DFT results

| Formula | Space group | Case | Functional | Result | measured |
|---|---|---|---|---|---|
| LuNi2B2C | I4/mmm | N substituting for B, 10% N | GGA-PBEsol | a 3.430 Å; c lattice constant 10.44 Å; mean nearest-neighbor distance d_NN of the dopant site 1.333 Å; per-atom volume change ΔV/V_0 -0.298 % | - |
| W2MoSi6 | C222 | (001) surface plane, t_film = 19.9 Å | r²SCAN | electron work function 4.2 eV | - |
| Li2AuP | P6_3/mmc | (0001) surface plane, t_film = 7.8 Å | GGA-PBE | electron work function 1.8 eV | - |
| zinc-blende ZnS | F-43m | - | Stillinger-Weber (force field) | average volume per atom 20 Å³ per atom | volume 19.09 Å³/atom (diffraction) |